Calculated properties

| crystal | symmetry | system | theory | average volume per atom [Å³/atom] | expt. |
|---|---|---|---|---|---|
| yttrium zinc arsenide YZn3As3 | P6_3/mmc, No. 194 | - | r2SCAN | 21 | - |
| intermetallic Ta2WRu | Fm-3m, No. 225 | - | LDA | 16 | - |
| Mg3HgSe4 | P-43m | +0.8% biaxial strain in the (111) plane | PBEsol | 27 | - |
| barium aluminum gallium silicide BaAl2GaSi | I4mm, No. 107 | - | PET-MAD-S 1.6 (machine-learned potential) | 22 | - |
| intermetallic Ti2PtCuAl2 | P-6m2, No. 187 | - | TM | 15 | - |
| intermetallic CaCuAg | Imma, No. 74 | - | r2SCAN | 20 | - |
| gallium tantalum selenide GaTaSe4 | P2/c, No. 13 | - | HSE06 | 26 | - |
| bixbyite In2O3 | - | +1.2% (001) biaxial strain | r2SCAN | 13 | unstrained In2O3 (Ia-3): volume 12.94 Å³/atom (diffraction) |
| intermetallic Ti2PtCuIn2 | P-6m2, No. 187 | - | r2SCAN | 17 | - |
| B3CMn8 | P422, No. 89 | - | HSE06 | 8 | - |
| SeSi2TeZr2 | P4mm, No. 99 | - | PET-OMAD-S (machine-learned potential) | 20 | - |
| zinc blende BeS | F-43m, No. 216 | - | MACE-MPA-0+D3(BJ) (machine-learned potential) | 14 | - |
| intermetallic Ca2Zn4AlGa3 | C222, No. 21 | - | PET-OMAD-S (machine-learned potential) | 18 | - |
| Cs4Li2Na2Se3Te | Fmm2, No. 42 | at 1.5 gigapascals | r2SCAN | 31 | - |
| calcium copper phosphide CaCuP | P6_3/mmc, No. 194 | - | PET-MAD-S 1.6 (machine-learned potential) | 18 | - |
| CGe | P4_2/mnm, No. 136 | - | r2SCAN | 13 | - |